Computed values

r2SCAN run on tetragonal YB2C2 in I4/mcm, No. 140 finished: K0 = 183 GPa; vs experiment: YB2C2 (P4/mbm): bulk modulus = 116 GPa (polycrystal)
r²SCAN+rVV10 run on trigonal RbSnSbI6 in P312, No. 149 finished: calculated minimum direct energy gap = 2.26 eV, bandgap calculated with spin–orbit coupling (SOC) = 1.91 eV
r2SCAN run on antiperovskite Ti3TlC finished: Vzz(C) = 0.02 ×10²¹ V/m²
r2SCAN run on monoclinic Ca2Fe2C3 in C2/m, No. 12 finished: Bader volume averaged over Ca sites = 12.4 Å^3, Bader volume averaged over Fe sites = 10.3 Å^3, Bader volume averaged over C sites = 14.0 Å^3
r2SCAN run on GdCuGa3 in I4mm finished: Vzz(Gd) = 8.36 ×10²¹ V/m², ηQ(Gd) = 0.00, magnitude of e²qQ/h at the Gd site = 257 MHz, frequency of the uppermost Gd NQR line = 128 MHz, Vzz(Cu) = -0.96 ×10²¹ V/m², ηQ(Cu) = 0.00
r2SCAN run on orthorhombic SrBe2Si2O7 in Pmn21, No. 31 finished: hole mass parallel to the c-axis = 2.8 m_0, hole effective mass along a = 3.8 m_0, b-axis hole effective mass = 8.6 m_0
r2SCAN run on SrAu12 in I4/mmm finished: absorption cross section per unit volume of a small sphere in water from 400 to 700 nm = 27 μm²/μm³, absorption cross section per unit volume of a small sphere in water from 700 to 1350 nm = 3.6 μm²/μm³
r2SCAN run on trigonal Hf2CoCuSn2 in P3m1, No. 156 finished: 5d orbital population per Hf atom (occupied states) = 3.2, centroid of the occupied Hf 5d PDOS (EF = 0) = -2.82 eV, 3d orbital population per Co atom (occupied states) = 8.0, centroid of the occupied Co 3d PDOS (EF = 0) = -1.89 eV, 3d orbital population per Cu atom (occupied states) = 9.7, centroid of the occupied Cu 3d PDOS (EF = 0) = -4.23 eV
r²SCAN+rVV10 run on orthorhombic Sb2TeSe2 in Pnma, No. 62 finished: 5s orbital population per Sb atom (occupied states) = 1.9, DOS-weighted average of E − E_VBM over occupied Sb 5s states = -9.01 eV, 5p orbital population per Sb atom (occupied states) = 2.6, 5s orbital population per Te atom (occupied states) = 1.9, DOS-weighted average of E − E_VBM over occupied Te 5s states = -10.94 eV, 5p orbital population per Te atom (occupied states) = 4.2
r2SCAN run on orthorhombic SrNi2Si in Pmmn, No. 59 finished: absorptive part of the interband relative permittivity at 0.5 eV = 7.1, absorptive part of the interband relative permittivity at 0.75 eV = 12, absorptive part of the interband relative permittivity at 1 eV = 23, absorptive part of the interband relative permittivity at 1.25 eV = 29, absorptive part of the interband relative permittivity at 1.5 eV = 18, absorptive part of the interband relative permittivity at 2 eV = 15
r²SCAN+rVV10 run on monoclinic Sn2(OH)2Cl6·5H2O in C2/c, No. 15 finished: Bader volume averaged over Sn sites = 11.3 Å^3, Bader volume averaged over O sites = 16.5 Å^3, Bader volume averaged over H sites = 2.0 Å^3, Bader volume averaged over Cl sites = 33.3 Å^3
r2SCAN run on SOD-zinc(II) oxide finished: magnitude of e²qQ/h at the O site = 0.581 MHz, frequency of the uppermost O NQR line = 0.174 MHz
r2SCAN run on rhombohedral CaLa2NbO6 in R-3, No. 148 finished: magnitude of e²qQ/h at the La site = 90.0 MHz, frequency of the uppermost La NQR line = 19.3 MHz, Vzz(Nb) = -8.52 ×10²¹ V/m², ηQ(Nb) = 0.00, magnitude of e²qQ/h at the Nb site = 65.9 MHz, frequency of the uppermost Nb NQR line = 11.0 MHz
r2SCAN run on cubic Sr17Ca12 in I-43m, No. 217 finished: shortest Ca–Ca bond length = 3.75 Å, dNN(Sr–Ca) = 3.98 Å, shortest Sr–Sr bond length = 4.07 Å
r2SCAN run on chalcopyrite BeSnN2 finished: stiffness coefficient c11 = 254 GPa, stiffness coefficient c12 = 133 GPa, stiffness coefficient c13 = 123 GPa, stiffness coefficient c33 = 257 GPa, stiffness coefficient c44 = 136 GPa, stiffness coefficient c66 = 138 GPa
r²SCAN+U run on monoclinic RaU(PO4)2 in C2/c, No. 15 finished: 2p orbital population per O atom (occupied states) = 5.0, DOS-weighted average of E − E_VBM over occupied O 2p states = -3.95 eV
r2SCAN run on Mn2RuSn in I-4m2 finished: product of resistivity and electron mean free path along the least favourable axis = 23.2 ×10⁻¹⁶ Ω m², transport spin polarization Pt = 82 %
r²SCAN+U run on NaMoH2F8 in Cccm finished: atomic volume = 13.1 Å³ per atom
r2SCAN run on hexagonal Co3InGe2 in P6/mmm, No. 191 finished: CIE L* = 75, a* value = 0.00, CIELAB b* = 5, CIELAB chroma = 5
r2SCAN run on triclinic La3RuZn in P-1, No. 2 finished: stiffness coefficient c44 = 13.1 GPa, stiffness coefficient c55 = 13.3 GPa, stiffness coefficient c66 = 13.6 GPa, stiffness coefficient c14 = -0.2 GPa, stiffness coefficient c15 = -2.1 GPa, stiffness coefficient c16 = 3.3 GPa
r²SCAN+rVV10 run on rhombohedral SbAsP2 in R3m, No. 160 finished: Vzz(Sb) = -16.0 ×10²¹ V/m², ηQ(Sb) = 0.00, magnitude of e²qQ/h at the Sb site = 210 MHz, frequency of the uppermost Sb NQR line = 62.9 MHz, Vzz(As) = -11.9 ×10²¹ V/m², ηQ(As) = 0.00
r2SCAN run on Ca10(O2)(PO4)6 in P-3 finished: 3p orbital population per P atom (occupied states) = 1.0, DOS-weighted average of E − E_VBM over occupied P 3p states = -5.98 eV, 2p orbital population per O atom (occupied states) = 5.1, DOS-weighted average of E − E_VBM over occupied O 2p states = -3.60 eV
r2SCAN run on monoclinic Cs4Pa3Ge4O17 in C2/m, No. 12 finished: calculated total gap width in the non-metallic spin channel = 4.32 eV
r2SCAN run on orthorhombic CoTi6N4 in Cmcm, No. 63 finished: site-projected magnetic moment of Co = 0.70 Bohr magnetons
r²SCAN+rVV10 run on C3H6NO5PZn in P21/c finished: 2p orbital population per C atom (occupied states) = 2.6, DOS-weighted average of E − E_VBM over occupied C 2p states = -5.12 eV, 3p orbital population per P atom (occupied states) = 1.3, DOS-weighted average of E − E_VBM over occupied P 3p states = -4.98 eV, 2p orbital population per O atom (occupied states) = 5.0, DOS-weighted average of E − E_VBM over occupied O 2p states = -2.73 eV
r2SCAN run on rhombohedral KCd2Zn2P3 in R-3m, No. 166 finished: dNN(Zn–P) = 2.37 Å, dNN(Cd–P) = 2.59 Å, dNN(K–P) = 3.35 Å
r2SCAN run on orthorhombic CaBiGaO4 in Cmcm, No. 63 finished: Bader volume averaged over Ca sites = 12.0 Å^3, Bader volume averaged over Bi sites = 20.1 Å^3, Bader volume averaged over Ga sites = 8.9 Å^3, Bader volume averaged over O sites = 15.5 Å^3
r2SCAN run on orthorhombic Cu5AgAl2 in Pbam, No. 55 finished: Cu 3d projected DOS at the Fermi level (states/eV per Cu atom) = 0.092, Ag 4d projected DOS at the Fermi level (states/eV per Ag atom) = 0.060, Al 3p projected DOS at the Fermi level (states/eV per Al atom) = 0.51
r2SCAN run on Cs2Pt(CN)4Br2 in C2/c finished: calculated lowest direct energy gap with spin–orbit effects = 2.59 eV
r2SCAN run on hexagonal BaYPd8B2 in P6/mmm, No. 191 finished: formation energy = -0.58 eV atom⁻¹
r2SCAN run on tetragonal CeGa2Al2 in I4/mmm, No. 139 finished: unscreened Drude plasma energy = 4.58 eV, unscreened plasma energy (minimum over polarisation directions) = 4.10 eV, energy of the lowest-lying plasmon = 13.89 eV, αs (opaque sample) = 39 %, fraction of daylight transmitted by a 10-nm-thick film = 18 %, bandwidth of hyperbolic dispersion = 0.00 eV
r2SCAN run on orthorhombic Sr2AgRhO5 in Cmcm, No. 63 finished: 4d orbital population per Ag atom (occupied states) = 9.6, centroid of the occupied Ag 4d PDOS (EF = 0) = -3.44 eV, 4d orbital population per Rh atom (occupied states) = 6.9, centroid of the occupied Rh 4d PDOS (EF = 0) = -3.65 eV, 2p orbital population per O atom (occupied states) = 5.0, centroid of the occupied O 2p PDOS (EF = 0) = -2.96 eV